{"compound": "NaBi", "space_group": "P4/mmm", "measured": "formation enthalpy = -15.6 kcal/mol (298 K)", "method": "r2SCAN+rVV10", "energy of formation [eV per atom]": -0.40}
{"compound": "Ba2Re2O9", "space_group": "P4/nmm", "system": "(211) surface", "method": "PBEsol", "remark": "perhaps lowered by a distortion", "surface energy [J/m²]": 0.36}
{"compound": "CaIn4Sn4 intermetallic", "space_group": "I4/mmm, No. 139", "system": "(411) facet", "method": "r2SCAN", "work function [eV]": 3.90}
{"compound": "CdInSeI", "space_group": "R3m", "method": "r2SCAN+rVV10", "calculated band gap [eV]": 1.02}
{"compound": "Ca4Nd2Sn2CO", "space_group": "P4/mmm, No. 123", "method": "r2SCAN", "remark": "4f moments left out", "net moment [μB per atom]": 0.00}
{"compound": "NaPt3O6", "space_group": "Cmmm", "method": "phonons alone in PBEsol, at 300 K", "mean free path of electrons at 300 K [nm]": 20.6}
{"compound": "CsTlIn2Te4 (cesium thallium indium telluride)", "space_group": "C2/c, No. 15", "method": "r2SCAN+rVV10", "shear modulus [GPa]": 7, "Young's modulus [GPa]": 19}
{"compound": "MgHg2", "space_group": "I4/mmm", "system": "(111) surface", "method": "r2SCAN", "surface energy [J/m²]": 0.51}
{"compound": "MnGeO4", "space_group": "P2/c, No. 13", "method": "HSE06", "calculated least direct gap [eV]": 3.05, "calculated band gap with spin-orbit coupling [eV]": 2.96}
{"compound": "ZnGe5As2", "space_group": "P-4m2, No. 115", "system": "temperature: 300", "method": "r2SCAN", "share of the heat-carrying phonons' scattering that is by four-phonon collisions at 300 K by the Boltzmann equation in r2SCAN [%]": 8.8, "free path beyond which half of the heat is carried at 300 K by the Boltzmann equation in r2SCAN [nm]": 204.1, "rise in the lattice thermal conductivity in r2SCAN at 300 K with one isotope of each element [%]": 6.7}
{"compound": "Ruddlesden-Popper Sr3Hf2O7", "space_group": "Cmc2_1, No. 36", "method": "r2SCAN", "remark": "without LO-TO splitting", "top optical phonon [cm⁻¹]": 808}
{"compound": "MgCd5As4 (magnesium cadmium arsenide)", "space_group": "Ibca, No. 73", "method": "r2SCAN+rVV10", "volume [Å³ per atom]": 25.1}
{"compound": "Rb2LiTaO4 (rubidium lithium tantalum oxide)", "space_group": "Cmc2_1, No. 36", "method": "r2SCANh", "energy of formation [eV per atom]": -2.50}
{"compound": "MnPt", "space_group": "P4/mmm", "measured": "volume = 13.79 Å³/atom (diffraction)", "method": "r2SCAN", "volume [Å³ per atom]": 14.7}
{"compound": "CoBe4 intermetallic", "space_group": "I4/m, No. 87", "method": "r2SCAN", "shear modulus [GPa]": 119, "Young's modulus [GPa]": 285}
{"compound": "Na7SBr2", "space_group": "P4/mmm, No. 123", "method": "r2SCAN+rVV10", "density [g/cm³]": 1.72, "energy above competing phases [meV/atom]": 170, "cohesive energy [eV/atom]": 2.33, "states at Fermi level [per eV per atom]": 0.20}
{"compound": "KErO2 (potassium erbium oxide)", "space_group": "R-3m, No. 166", "method": "HSE06", "remark": "4f levels left out", "calculated band gap [eV]": 5.64}
{"compound": "TaFeRuIn intermetallic", "space_group": "F-43m, No. 216", "method": "r2SCAN", "energy of formation [eV per atom]": -0.12}
{"compound": "Co2NiSi6 (cobalt nickel silicide)", "space_group": "P-3m1, No. 164", "method": "r2SCAN, for the best-conducting or the mean polarisation", "remark": "above a zero of ε1 at 1.67 eV that is too damped to count", "energy of the lowest plasmon for the best-conducting or the mean polarisation [eV]": 20.98}
{"compound": "Hg2AsO3", "space_group": "P-31m, No. 162", "method": "r2SCAN with independent particles and HSE06's gap, at long wavelengths", "long-wave birefringence by independent particles": 1.066, "long-wave refractive index by independent particles": 2.27}
{"compound": "Sr3Ca3Pb2O8", "space_group": "R3m", "system": "(01-12) surface", "method": "r2SCAN", "remark": "may be polar", "surface energy [J/m²]": 0.47}
{"compound": "Ti2MnCo3Sb3 (titanium manganese cobalt antimonide)", "space_group": "Imm2, No. 44", "method": "r2SCAN", "shear modulus [GPa]": 71, "Young's modulus [GPa]": 181}
{"compound": "Li3AgPb2Te4 (lithium silver lead telluride)", "space_group": "P-3m1, No. 164", "method": "r2SCAN+rVV10", "energy of formation [eV per atom]": -0.71}
{"compound": "Co4Rh2O9", "space_group": "P-3c1", "system": "(01-12) surface, no spin", "method": "r2SCAN", "surface energy [J/m²]": 1.69}